DFT results

Formula, Space group, Functional, Result, expt.
monoclinic RuO(SO4), "C2/c, no. 15", r²SCAN, total magnetic moment per atom 0.00 Bohr magnetons per atom, -
trigonal zinc iron sulfide (ZnFeS2), "P3m1, no. 156", r²SCAN, site magnetic moment (max.) 3.20 Bohr magnetons; magnetic polarization J 0.00 T; energy of the lowest non-ferromagnetic order relative to the ferromagnetic state -135 meV per magnetic atom, -
orthorhombic cesium tantalum sulfide (Cs3TaS4), "Cmc21, no. 36", GGA-PBE, volume 38.8 Å³ per atom, "Cs3TaS4 (Pnma): volume 35.46 Å³/atom (153 K, diffraction)"
monoclinic CsSb2F7, "C2/m, no. 12", r²SCAN, volume 19.3 Å³ per atom, CsSb2F7 (C2/c): volume 18.57 Å³/atom (diffraction)